[HSE06+D3] Mg2TeBr2 [R-3m, rhombohedral]: volume = 25.4 Å³/atom
[DFT (r2SCAN)] LiZnPS4 [I-4]: volume = 21.3 Å³/atom; vs experiment: volume = 20.96 Å³/atom (diffraction)
[r²SCAN+rVV10] Bi7RhBr8 [P2_1/c, monoclinic]: volume = 32.4 Å³/atom
[DFT (r2SCAN)] marcasite-type ruthenium diantimonide: volume = 21.5 Å³/atom; vs experiment: volume = 21.05 Å³/atom (diffraction)
[optB86b-vdW] Sr2PtAl [R3m, rhombohedral]: volume = 33.0 Å³/atom
[DFT (r2SCAN)] Y5Co2Au [I4/mcm, tetragonal]: volume = 23.9 Å³/atom
[r²SCAN+rVV10] PtGe64 [R-3m, rhombohedral]: volume = 22.5 Å³/atom
[DFT (r2SCAN)] PdRh2Se4 [C2/m, monoclinic]: volume = 19.3 Å³/atom
[DFT (r2SCAN)] Y2Rh [I4/mcm]: volume = 24.7 Å³/atom
[DFT (r2SCAN)] TbNi4As2 [P4_2/mnm, tetragonal]: volume = 13.9 Å³/atom
[DFT (r2SCAN)] Ca2Au5Zn5 [Pmmm, orthorhombic]: volume = 18.7 Å³/atom
[DFT (r2SCAN)] scandium chromite [R3c, rhombohedral]: volume = 10.5 Å³/atom